Simulation summary

Cu2ZnI4 (P-42m), Hg substituting for Zn, 1 in 4 by HSE06 -> theoretical maximum gap around the Fermi energy 2.247 eV, theoretical energy of the lowest unoccupied state relative to the highest occupied state 2.247 eV [observed: Cu2ZnI4 (I-42m): band gap = 3.1 eV (film, optical absorption)]
Ag₂Sn₃Se₈ (C2/m), neutral vacancy on the silver sublattice, 26-atom host supercell by mTASK -> theoretical maximum gap around the Fermi energy 0.352 eV, theoretical energy of the lowest unoccupied state relative to the highest occupied state 0.000 eV